Simulation summary

1. β-AuSe (010) surface, 7.5 Å slab: DFT-PBEsol DOS within ~0.2 eV of EF 0.293 states/eV per atom
2. ordered GaP0.4As0.6 (Cm), As_{P}^0 defect, periodic cell with 30 atoms: DFT (r2SCAN) (remark: doubtful) calculated widest gap in the density of states around EF 1.392 eV [lab value: undoped GaP0.4As0.6 (alloy, F-43m): band gap = 1.91 eV (300 K)]
3. MgCdZn2O4 (P3m1), F_{O} defect (next to 4 Zn), 1 in every 16 substituted: DFT-PBE lattice parameter along the a axis 3.377 angstrom, unit-cell parameter c 11.06 angstrom, mean dopant-site bond length (CN = 4) 2.225 angstrom, relative change in mean atomic volume 1.712 %
4. CoFe (Pm-3m): DFT-PBE DOS within ~0.2 eV of EF 0.816 states/eV per atom, mean Fermi velocity ⟨vF⟩ 3.647 10⁵ m/s, spin polarization ratio near the Fermi energy -68.16 %, max. atomic spin moment ms 2.628 μ_B [lab value: ordered moment = 3 μB (CuZn type, for Fe, ordered state)]
5. MoNbSe4 (P-6m2), V_{Se}^0 defect (next to 3 Mo), periodic cell with 24 atoms: rev-vdW-DF2 DOS within ~0.4 eV of EF 0.520 states/eV per atom
6. MgI2, sheet: DFT (LDA) lattice parameter along the a axis 4.074 angstrom, mean nearest-neighbor separation 2.879 angstrom, thickness between the outermost atoms 3.319 angstrom, mean interatomic distance between iodine and its 3 nearest neighbouring atoms 2.879 angstrom
7. KRb3F2Cl2 (Pm): DFT-PBE ρ 2.603 g/cm³, mean nearest-neighbor separation 2.803 angstrom, lattice parameter along the a axis 6.189 angstrom, lattice parameter b 6.319 angstrom, unit-cell parameter c 6.597 angstrom, angle β between the conventional lattice vectors a and c 90.16 °
8. FeCoB2 (Pmc21): DFT-PBEsol net magnetic moment μ 0.26 μB/atom
9. WC-type MoN (11-20) surface (P-6m2), 4.3 Å slab: DFT (r2SCAN) (remark: doubtful: it includes the strain energy of another functional's geometry) surface energy per unit area 2.20 J m-2
10. ZnGa2S4 (101) surface (I-42m), 18.6 Å slab: DFT (r2SCAN) (remark: doubtful) shortest interatomic distance d_min 2.139 angstrom
11. MgAg2 (Immm), (001) surface, 13.3 Å film: DFT (r2SCAN) vacuum work function 4.17 eV
12. ordered PbS0.5Se0.5 (11-20) surface (P3m1), 10.4 Å slab: DFT-PBEsol mean nearest-neighbor separation 2.750 angstrom, slab thickness between the outermost nuclei 8.260 angstrom, shortest interatomic distance d_min 2.605 angstrom